With DFT-r2SCAN, we obtain for tetragonal Mn-Ga compound MnGa₂(210) surface in P4/mmm, No. 123 (remark: perhaps lowered by a distortion) a surface formation energy of 1.12 J m-2.
With r2SCAN+U, we obtain for triclinic Cu₉Na₆O₃₂P₈ in P-1, No. 2 an atomic volume of 11.4 Å^3/atom. When it is measured, the volume is 11.40 Å³/atom (diffraction).
Calculations on tetragonal Mn₂GaGe (manganese gallium germanide) in P4/mmm, No. 123 with DFT-r2SCAN yield a density of 7.07 g/cm^3, an energy relative to competing phases of 73 meV per atom, a crystal binding energy relative to isolated atoms of 3.42 eV atom⁻¹ and a DOS at the Fermi level of 0.53 per eV per atom.
Calculations on BaW2O6 in C2/m with AFQMC on cohesion (against r2SCAN) yield a ΔE_coh (AFQMC − DFT) of 0.03 eV atom⁻¹.
With DFT-r2SCAN, we obtain for MnBe3 in P4/mmm a rigidity modulus of 120 GPa and a Young's modulus of 272 GPa.
With DFT-r2SCAN, we obtain for monoclinic Fe-Al compound Fe₂Al₉(101) surface in P2₁/c, No. 14 a surface formation energy of 1.31 J m-2.
With r2SCAN+rVV10, we obtain for monoclinic Ca₂F₂O₂ in C2/m, No. 12 a calculated band gap Eg of 4.22 eV.
With PBEsol+DMFT at 600 K with a fixed double counting, paramagnetic, we obtain for cubic Dy-Ni-Tl compound Dy₄NiTl in F-43m, No. 216 (remark: 4f levels left out; 4f moments left out) a gap in the paramagnetic DMFT spectral function of 0.0 eV, a DMFT mass enhancement of 1.02, a Sommerfeld constant per formula unit calculated within DMFT of 15.5 mJ/(mol K²), a largest single-axis instantaneous local moment from dynamical mean-field theory of 1.02 Bohr magnetons and a largest screened local moment along one axis from paramagnetic DMFT of 0.04 Bohr magnetons.
Calculations on the (110) surface of Zr4Co4Si7 in I4/mmm (no spin) with DFT-r2SCAN yield a surface formation energy of 2.32 J m-2.
With DFT-r2SCAN, we obtain for monoclinic Fe-Co compound Fe₃Co₇(510) surface in C2/m, No. 12 a surface formation energy of 2.52 J m-2.
With DFT-r2SCAN, we obtain for tetragonal Cu₂MoSe₄ (copper molybdenum selenide) in I-42m, No. 121 a net magnetic moment μ of 0.00 μB per atom.
Calculations on rhombohedral La₄Ti₃O₁₂ (lanthanum titanium oxide) in R-3, No. 148 with DFT-HSE06 yield a net magnetic moment μ of 0.00 μB per atom.